Calculated properties

tetragonal SrBiS2F (space group P4/nmm); r2SCAN+rVV10; formation energy -2.03 eV/atom
hexagonal LaTiGe3 (space group P63/mmc); r²SCAN; formation energy -0.78 eV/atom
TaV (space group Pm-3m); r2SCAN+rVV10; formation energy 0.00 eV/atom
tetragonal Tl3In5Se8 (space group P422); r²SCAN; formation energy -0.65 eV/atom
orthorhombic Ti2Ge3Si (space group Pmma); r²SCAN; formation energy -0.43 eV/atom
rhombohedral Hf4C3N (space group R-3m); r²SCAN; formation energy -1.34 eV/atom
ZB indium(III) arsenide; r²SCAN; formation energy -0.39 eV/atom; vs experiment: formation enthalpy -0.304 eV/atom (298 K)
rhombohedral Fe3Co2Ga3 (space group R3m); r²SCAN; formation energy -0.07 eV/atom
CuHg2Te3 (space group Imm2); r2SCAN+rVV10; formation energy -0.11 eV/atom
orthorhombic hafnium digermanide (space group Cmcm); r²SCAN; formation energy -0.48 eV/atom
Zr3N (space group R-3c); r²SCAN; formation energy -1.02 eV/atom
delta′-dititanium nitride; r²SCAN; formation energy -1.44 eV/atom; vs experiment: Ti2N (P42/mnm): formation enthalpy -397.4 kJ/mol (handbook value quoted as experimental)
tetragonal Cu3GeTe4 (space group I-42m); r2SCAN+rVV10; formation energy -0.12 eV/atom
Y2Hf2N3 (space group R-3m); r²SCAN; formation energy -1.68 eV/atom
trigonal SbTe2 (space group P-3m1); r2SCAN+rVV10; formation energy -0.04 eV/atom
G-phase Sc6Ni16Ge7; r²SCAN; formation energy -0.60 eV/atom